DFT results

Q: What does GLLB-SC give for CsPbBr3 in Cmcm ((010) plane strained biaxially by +2.4%)?
A: The theoretical bandgap energy is 4.51 eV.

Task: estimate the PBEsol+DMFT result for PdSnSeS2 in C2/m.
Answer: theoretical bandgap energy 1.08 eV

Task: estimate the r²SCAN result for Ta2V2WMo in P4mm.
Answer: theoretical bandgap energy 0.00 eV

Task: estimate the HSE06 result for InGa2BP4 in R3m ((0001) plane strained biaxially by +1%).
Answer: theoretical bandgap energy 0.82 eV

Q: What does GW (G₀W₀@PBE) give for KAgZn3O4 in Cm?
A: The theoretical bandgap energy is 1.19 eV.

Task: estimate the B3LYP result for CdHg2Te3 in P3m1.
Answer: theoretical bandgap energy 0.49 eV

Task: estimate the TM result for C3IN in P21/m.
Answer: theoretical bandgap energy 3.42 eV

Task: estimate the GW (G₀W₀@r2SCAN) result for Cs2Cd2SSe2 in C2/m ((100) plane strained biaxially by +1%).
Answer: theoretical bandgap energy 2.67 eV

Task: estimate the r2SCAN+rVV10 result for ordered Mg0.2Zn0.8S in R3m (in the MgCd4S5 lattice).
Answer: theoretical bandgap energy 1.91 eV

Q: What does revPBE0 give for AlNbO4 in I41md (in the GaNbO4 lattice)?
A: The theoretical bandgap energy is 4.40 eV.

Task: estimate the MGGAC result for orthorhombic CuGeO3 in Pmma (+1% biaxial strain in the (001) plane, other dimensions held) (remark: not the ground state).
Answer: theoretical bandgap energy 1.47 eV
Experimentally, unstrained CuGeO3 (orthorhombic chain germanate, Pmma) has a band gap of 3.5 eV (optical absorption).

Q: What does LDA give for antiperovskite Ti3AlC?
A: The theoretical bandgap energy is 0.00 eV.

Task: estimate the HSE06 result for B5N2P2Sb in R3m.
Answer: theoretical bandgap energy 0.00 eV

Q: What does PBEsol give for Rb2LiIrBr6 in P-3m1?
A: The theoretical bandgap energy is 1.57 eV.

Q: What does HSE06 give for Lu2RuP in Amm2?
A: The theoretical bandgap energy is 0.00 eV.

Q: What does HSE06 give for TaNi6Sn in P4/mmm (in the TaPt6Sn lattice)?
A: The theoretical bandgap energy is 0.00 eV.